fcc tantalum | DFT-PBE | DOS within ~0.2 eV of E_F 1.176 states/eV per atom | mean magnitude of the group velocity on the Fermi surface 5.799 10⁵ m/s
WS2, sheet | DFT-PBE | average electron effective mass 0.31 m_0
W₃Zr₂N₅ [R3̄m, #166] | MACE-MPA-0 (machine-learned potential) (remark: without LO-TO splitting) | ω_max(Γ) 519 cm-1
HgSnSeTe [P4/mmm, #123] | vdW-DF-cx | formation energy -0.34 eV per atom
Al₂SiO₅ [Cmcm, #63] | RPBE (remark: doubtful: it includes the strain energy of another functional's geometry) | ΔE relative to P1̄ 89.98 meV/atom
BaSrNb₂O₆ [P4/mmm, #123] | DFT-PBE | frequency of the lowest Γ-point optical mode (negative values denote imaginary frequencies) 66.44 cm-1
Cs₂SnBr₃I₃ [R3m, #160], -2% biaxial strain in the (11-20) plane | PET-MAD-S 1.6 (machine-learned potential) | average volume per atom 40.2 Å³/atom
Ca₂CdZnS₄ [P4/mmm, #123] | DFT (LDA) (remark: doubtful) | DOS within ~0.2 eV of E_F 0.071 states/eV per atom
AuTlTe₂ [I4̄m2, #119], -0.75% biaxial strain in the (001) plane | DFT-r2SCAN | frequency of the lowest Γ-point optical mode (negative values denote imaginary frequencies) 33.22 cm-1
Na₂KS₃ [Amm2, #38] | DFT-PBE | hole eff. mass (directional harmonic avg.) 1.429 m_0
AuPdSn₂ [P3m1, #156] | DFT-r2SCAN | DOS within ~0.4 eV of E_F 0.360 states/eV per atom
Cd2SSe [P3m1] | DFT-PBEsol | calculated minimum direct energy gap 0.657 eV
TiO2(B) [C2/m], +1.6% biaxial strain in the (001) plane, other dimensions held | revPBE | calculated band-gap energy 2.63 eV; vs lab value: TiO2 (TiO2 (B), C2/m): band gap = 3.0 eV (n-type)
YSc₂InN₄ [P2/m, #10] | DFT-PBEsol | transverse sound velocity v_t of the polycrystalline aggregate 4.611 km s⁻¹ | Debye temperature Θ_D from the average sound velocity 658.3 K
YSc₄GaN₆ [Cm, #8], on the lattice of YSc4InN6 | DFT-HSE06 | calculated band-gap energy 1.59 eV
InAlN2 [P3m1], on the lattice of GaAlN2 | PBE0@PBE | calculated band-gap energy 2.75 eV; vs lab value: Al0.5In0.5N (alloy, wurtzite, P63mc): optical gap = 2.56 eV (film, sputtered on sapphire, degenerate n-type 10^20-10^21 cm-3, Burstein-Moss shifted)
Ag₂GaBSi₂ [P6̄m2, #187] | DFT-PBEsol | average volume per atom 16.0 Å³/atom
L10 AuCu, +0.5% biaxial strain in the (001) plane | PET-OMat-S (machine-learned potential) (remark: doubtful: it relaxed to a cell whose proportions differ from the given one's by over 8%) | average volume per atom 14.9 Å³/atom; vs lab value: unstrained AuCu (P4/mmm): volume = 14.39 Å³/atom (diffraction)
cubic pyrochlore Pb₂Nb₂O₇ | DFT-r2SCAN | calculated band-gap energy 1.22 eV
ordered Sn₁.₅Ge₁.₅As₄ [R3̄m, #166] | r²SCAN+D3(BJ)-ATM | bulk modulus 64 GPa
ST12 germanium | DFT-PBEsol | ΔE relative to P63/mmc 105.2 meV/atom
MoSi3C4 [P3m1] | DFT-PBEsol | formation energy 0.04 eV per atom
Hf₂ZrSi₃N₈ [P1, #1], +2% biaxial strain in the (010) plane, other dimensions held | optB88-vdW (remark: doubtful) | average electron effective mass 1.14 m_0
La2Ag4PbGa [R-3m] | DFT (LDA) | lattice constant a 4.974 Å | c lattice constant 24.07 Å | crystal density 9.522 g cm⁻³ | average nearest-neighbor distance ⟨d_NN⟩ 2.900 Å
Cu2AgF3 [P-3m1] | DFT-PBE | max. atomic spin moment m_s 0.000 Bohr magnetons
TaNi2 [I4/mmm] | DFT-PBEsol | DOS within ~0.2 eV of E_F 0.447 states/eV per atom | mean magnitude of the group velocity on the Fermi surface 4.110 10⁵ m/s
CoCuSi₂ [Pmc2₁, #26], +1.5% biaxial strain in the (001) plane | DFT-PBEsol | longest Co bond length in the first coordination shell 2.355 Å | strain perpendicular to the (001) plane -1.399 %
CoNi₃Si₈ [C2/m, #12], +2% biaxial strain in the (100) plane | vdW-DF-C09 | average volume per atom 13.5 Å³/atom
rutile-type silica | DFT-r2SCAN (remark: doubtful: it includes the strain energy of another functional's geometry) | formation energy -2.91 eV per atom; vs lab value: formation enthalpy = -874.4 kJ/mol (stishovite, 298 K)
zinc-blende ZnSe [F-43m] | PBEsol+D3(BJ) | bulk modulus 71 GPa; vs lab value: bulk modulus = 62.5 GPa
Na₃ScF₂Br₄ [I4/mmm, #139] | PET-MAD-S 1.6 (machine-learned potential) | average volume per atom 34.7 Å³/atom
palladium diselenide [Pa3̄, #205] | r²SCAN+rVV10 | lattice constant a 6.212 Å | crystal density 7.326 g cm⁻³ | average nearest-neighbor distance ⟨d_NN⟩ 2.468 Å | minimum first-shell coordination distance d_min of Se 2.399 Å | longest Se bond length in the first coordination shell 2.604 Å; vs lab value: PdSe2 (distorted pyrite-type orthorhombic, Pbca): density = 6.77 g/cm³